With DFT (PBEsol), we obtain for Ni substituting for Ir (site 5 of 5) in Ir5Co9 (space group P3m1) (6.67% Ni) a DOS within ~0.4 eV of EF of 1.207 states/eV per atom, a degree of spin polarisation around EF of -8.92 %, a cell spin magnetic moment of 45.71 μ_B and a maximum site-projected spin moment of 1.709 μ_B.
With DFT (PBEsol), we obtain for Sr6S5Se (space group C2/m) (remark: doubtful) an electron effective mass m* of 0.40 m_e.
With optPBE-vdW, we obtain for Hf3Te (space group I-4) a mean atomic volume of 22.4 Å3/atom.
With HSE06 hybrid DFT, we obtain for the (010) face of CuHgSI (space group Pna21) (8.3 Å film) an ionisation energy of 6.00 eV.
With DFT-LDA, we obtain for a neutral Cu monovacancy (V_Cu) in Cu3AsS4 (space group P-43m) (32-atom cell) a DOS within ~0.4 eV of EF of 0.460 states/eV per atom.
With DFT (PBEsol), we obtain for the (100) face of URh2Ge2 (space group P4/nmm) (4.1 Å film) (remark: not the ground state) a DOS within ~0.2 eV of EF of 1.421 states/eV per atom, a degree of spin polarisation around EF of 61.21 % and a maximum site-projected spin moment of 1.497 μ_B.
With DFT (PBEsol), we obtain for neutral interstitial N (N_i) in SrCaSi (space group P31m) (27-atom cell) a maximum host-atom displacement of 0.225 angstrom.
With HSE06 hybrid DFT, we obtain for Al substituting for Si (site 3 of 3) in Ge5Si3C6 (space group Cm) (1 in 9) (remark: doubtful: it includes the strain energy of another functional's geometry) a ΔE_sub of 0.16 eV.
Calculations on the (001) surface of CdO (space group Fm-3m) (11.8 Å film) with r2SCAN meta-GGA yield an ionisation energy of 5.00 eV.
Calculations on YTaN2O (space group Pmc21) with HISS yield a computed band gap Eg of 2.92 eV. In the lab, YTaN2O (alloy, Pnma) shows a band gap of 2.1 eV (diffuse reflectance).
With HSE06 hybrid DFT, we obtain for a Cd-for-Ga substitution (Cd_Ga) in B1 gallium nitride (1 in 27) a computed largest spacing between adjacent energy levels near the Fermi level of 1.642 eV and a computed energy separation between the highest filled and lowest empty states of 0.000 eV. In the lab, GaN (phase not stated) shows a band gap of 3.5 eV (2 K, unstrained, undoped, free-exciton photoluminescence).
With MACE-MPA-0 (machine-learned potential), we obtain for NiBi2 (space group Pa-3) a shear modulus (VRH average) of 21.58 GPa, a VRH-averaged elastic modulus E of 57.96 GPa, a second-order elastic constant C11 of 96.20 GPa, a second-order elastic constant C12 of 44.02 GPa, a second-order elastic constant C44 of 19.01 GPa and a ν (Hill average) of 0.343.
With vdW-DF, we obtain for an Ag-for-Mn substitution (Ag_Mn) in SrCaMnSe3 (space group Cmcm) (1 in 6) (remark: not the ground state; doubtful: it includes the strain energy of another functional's geometry) a ΔE_sub of 1.00 eV.
Calculations on the (11-20) surface of InAl3PAs3 (space group R3m) (6.1 Å film) with DFT-LDA yield an EA of 5.00 eV.
With r2SCAN meta-GGA, we obtain for Ta2MoN3 (space group P-6m2) a DOS within ~0.4 eV of EF of 0.332 states/eV per atom.
Calculations on neutral interstitial Sb (Sb_i) in KCdSbCl6 (space group P312) (27-atom cell, from the pure elements) with SOGGA11 (remark: doubtful: it includes the strain energy of another functional's geometry) yield a defect formation enthalpy ΔHf of 3.37 eV.
Calculations on a neutral Ge monovacancy (V_Ge) in Co3GaGe2 (space group P6/mmm) (36-atom cell) with EV93 yield a DOS within ~0.4 eV of EF of 0.848 states/eV per atom, a degree of spin polarisation around EF of -38.50 % and a maximum site-projected spin moment of 1.176 μ_B.
Calculations on a Pb-for-Si substitution (Pb_Si) in low quartz (silica) (1 in 9) with r2SCAN meta-GGA yield a ΔE_sub of 7.84 eV.
With vdW-DF-cx, we obtain for the (010) face of Ti5TaN6 (space group C2/m) (4.5 Å film) (remark: doubtful: it includes the strain energy of another functional's geometry) a surface energy σ of 3.25 J/m².
With r2SCAN meta-GGA, we obtain for Pt2ZnAu (space group C2/c) a computed band gap Eg of 0.00 eV.
Calculations on silver antimony sulfide (space group Pnma) with LAK (remark: doubtful: it includes the strain energy of another functional's geometry) yield a formation energy of -0.31 eV atom⁻¹. When AgSbS2 (phase not stated) is measured, the formation enthalpy is -0.267 eV/atom (298 K, EMF).
With r2SCAN meta-GGA, we obtain for a neutral Ca-on-Zn antisite defect (Ca_Zn) in CaZn2P2 (space group P-3m1) (30-atom cell) a mean outward NN displacement Δr around the defect of 0.181 angstrom and a maximum host-atom displacement of 0.193 angstrom.
Calculations on a neutral Ge-on-Se antisite defect (Ge_Se) (next to 2 Ge and 1 Sn) in SnGeSe2 (space group P21/c) (32-atom cell, from the pure elements) with BEEF-vdW (remark: doubtful: it includes the strain energy of another functional's geometry) yield a defect formation enthalpy ΔHf of 2.12 eV.
Calculations on a neutral Ta monovacancy (V_Ta) in SrTaIr (space group P4/nmm) (24-atom cell) with r2SCAN meta-GGA yield a mean outward NN displacement Δr around the defect of 0.123 angstrom and a maximum host-atom displacement of 0.137 angstrom.